First-principles data

## Bi2O6W in C2/m, no. 12
HSE06 hybrid DFT results
theoretical smallest direct gap: 3.50 eV
theoretical fundamental gap including spin–orbit effects: 3.05 eV
mass density: 9.32 g/cc
ΔE vs. competing phases: 24 meV per atom
experimental value: Bi2O6W (Pca21): density = 9.5 g/cm³

## Föppl-structure Li2O2
PBE0 results
theoretical smallest direct gap: 5.46 eV
mass density: 2.38 g/cc
ΔE vs. competing phases: -5 meV per atom
experimental value: optical gap = 3.0 eV (powder, 295 K, UV/Vis diffuse reflectance), density = 2.363 g/cm³ (hexagonal)

## GaO6Y3 in Cmc21, no. 36
HSE06 hybrid DFT results
theoretical smallest direct gap: 5.60 eV
experimental value: band gap = 5.49 eV (powder, UV-visible absorption)

## AlGaInSb3 in Imm2, no. 44
HSE06 hybrid DFT results
theoretical smallest direct gap: 0.95 eV

## hexagonal ZnIn2S4 in P-3m1
HSE06+D3 results
theoretical smallest direct gap: 1.12 eV
mass density: 4.50 g/cc
ΔE vs. competing phases: 92 meV per atom
experimental value: ZnIn2S4 (hexagonal, P63mc): band gap = 2.4 eV (powder, UV-vis diffuse reflectance); ZnIn2S4 (layered hexagonal): density = 4.38 g/cm³

## Ag2GaBS4 in I-4
HSE06 hybrid DFT results
theoretical smallest direct gap: 3.00 eV
theoretical fundamental gap including spin–orbit effects: 2.86 eV

## Al4Sb2SnTe in I-42m, no. 121
HSE06 hybrid DFT results
theoretical smallest direct gap: 1.73 eV

## O10P3V2 in P21/m, no. 11
r2SCANh results
theoretical smallest direct gap: 1.64 eV
mass density: 3.40 g/cc
ΔE vs. competing phases: 19 meV per atom

## SeSi in Cmc21, no. 36
HSE06 hybrid DFT results
theoretical smallest direct gap: 0.98 eV

## AgCd2Se4Tl in Cm, no. 8
HSE06 hybrid DFT results
theoretical smallest direct gap: 0.09 eV

## BaGeMg3N4 in Cm, no. 8
HSE06 hybrid DFT results
theoretical smallest direct gap: 2.72 eV

## CsTeF5 in Pnma
HSE06 hybrid DFT results
theoretical smallest direct gap: 6.36 eV